{"compound": "GaAl3Sb2As2", "space_group": "Pm", "method": "WC", "computed widest band gap in the vicinity of the Fermi level [eV]": 0.299, "computed E_LUMO − E_HOMO [eV]": 0.299}
{"compound": "CdCl₂", "space_group": "R3̄m, rhombohedral", "method": "rev-vdW-DF2", "volume [A^3/atom]": 25, "experiment": "volume 24.94 Å³/atom (diffraction)"}
{"compound": "NiS", "space_group": "P4₂/mmc, tetragonal", "system": "neutral interstitial hydrogen atom (Hᵢ), 32-atom cell, S-rich", "method": "PBE", "formation enthalpy [eV]": 0.0}
{"compound": "PbSnSeTe", "space_group": "R3m, rhombohedral", "system": "(112̄0) slab, 8.7 Å film", "method": "HSEsol", "electron affinity χ [eV]": 3.8}